NaBO2 (P21/c) by DFT (PBEsol) -> formation energy from the elements -2.27 eV/atom [measured: NaBO2 (R-3c): formation enthalpy = -977 kJ/mol (298 K)]
Li₂H₂OS (Pm) by SevenNet-l3i5+D3(BJ) (machine-learned potential) -> formation energy from the elements -1.12 eV/atom
AlP₃N₄ (Pmm2) by DFT (LDA) -> formation energy from the elements -0.06 eV/atom
YNbPt₂ (Amm2) by DFT (PBEsol) -> formation energy from the elements -0.74 eV/atom
ordered W₀.₇₅Mo₀.₂₅Se₂ (P6̄m2) by DFT (r2SCAN) (remark: doubtful: it includes the strain energy of another functional's geometry) -> formation energy from the elements -0.63 eV/atom
ordered PbS₀.₅Te₀.₅ (P4/mmm) by PET-MAD-S 1.6 (machine-learned potential) -> formation energy from the elements -0.53 eV/atom
Sn₂CdSeTe₂ (P3m1) by rSCAN (remark: doubtful: it includes the strain energy of another functional's geometry) -> formation energy from the elements -0.35 eV/atom
ordered W₀.₅Mo₀.₅N (Cc) by PET-OMat-S (machine-learned potential) -> formation energy from the elements -0.39 eV/atom
potassium tetrafluorochlorate (I4/mcm) by PET-MAD-S 1.6 (machine-learned potential) -> formation energy from the elements -1.55 eV/atom
HfPdSi₂ (Pmc2₁) by DFT (PBEsol) -> formation energy from the elements -0.53 eV/atom
Pb₂Si₄C₃Ge₃ (P3m1) by DFT (LDA) (remark: doubtful: it includes the strain energy of another functional's geometry) -> formation energy from the elements 0.46 eV/atom
ordered Zn₀.₅Cd₀.₅Sc₂O₄ (F4̄3m) by DFT (LDA) (remark: doubtful: it includes the strain energy of another functional's geometry) -> formation energy from the elements -3.31 eV/atom
HfTiO4 (I41/amd) by SevenNet-0 (machine-learned potential) -> formation energy from the elements -3.17 eV/atom [measured: HfTiO4 (orthorhombic alpha-PbO2 type, disordered, Pbcn): formation enthalpy = -2034 kJ/mol (powder, 298 K, oxide-melt solution calorimetry with tabulated oxide enthalpies)]
MoSeTe (P6̄m2) by SevenNet-l3i5 (machine-learned potential) (remark: doubtful: it includes the strain energy of another functional's geometry) -> formation energy from the elements -0.44 eV/atom
ordered Hf₀.₁₂₅Ti₀.₈₇₅Si (Pmmm) by vdW-DF2 -> formation energy from the elements -0.24 eV/atom
Ta₂PAsS₆ (Cm) by PBE+D3(BJ) -> formation energy from the elements -0.55 eV/atom
TaNb2N3 (Cmcm), Cmcm order with 44% unlike pairs by MACE-MPA-0 (machine-learned potential) -> formation energy from the elements -1.10 eV/atom
NbMnCoIn (F4̄3m) by DFT (LDA) (remark: doubtful: it includes the strain energy of another functional's geometry) -> formation energy from the elements -0.02 eV/atom
PbSiCSn (P3m1) by DFT (LDA) -> formation energy from the elements 0.46 eV/atom
Au3CuSn4 (P-3m1) by DFT (PBE) (remark: doubtful: it includes the strain energy of another functional's geometry) -> formation energy from the elements -0.14 eV/atom
TaNbRu₅Ir (Pmm2) by AM05 -> formation energy from the elements -0.25 eV/atom
MoRuSiGe (Pmm2) by MS2 (remark: doubtful: it includes the strain energy of another functional's geometry) -> formation energy from the elements -0.18 eV/atom
Cs2AuAsCl6 (P4/mmm) by PET-MAD-S 1.6 (machine-learned potential) -> formation energy from the elements -1.29 eV/atom
TiWRu₂ (Pmma) by MACE-MPA-0 (machine-learned potential) -> formation energy from the elements -0.30 eV/atom
Ag₃Zn (R3̄m) by PET-OMat-S (machine-learned potential) -> formation energy from the elements -0.03 eV/atom
InSb₃Se₂Te₄, sheet by PET-OMAD-S (machine-learned potential) -> formation energy from the elements -0.20 eV/atom
18R-zinc sulfide, started as R3m (form 1) by TPSS (remark: doubtful: it includes the strain energy of another functional's geometry) -> formation energy from the elements -0.79 eV/atom [measured: ZnS (phase not stated): formation enthalpy = -205.6 kJ/mol, or -1.065 eV/atom (298 K)]
ordered PbS₀.₅Se₀.₅ (P4/mmm) by rev-vdW-DF2 -> formation energy from the elements -0.61 eV/atom
Nd₂Fe₄Cu₂P₅ (I4/mmm) by DFT (PBE) -> formation energy from the elements -0.72 eV/atom
Ba2CoSi3 (Fddd) by DFT (PBE) -> formation energy from the elements -0.34 eV/atom
NbWTi2O8 (P2/m) by DFT (PBEsol) -> formation energy from the elements -2.69 eV/atom
ordered Ge₀.₂₅Si₀.₇₅O₂ (P3) by SevenNet-l3i5 (machine-learned potential) -> formation energy from the elements -2.49 eV/atom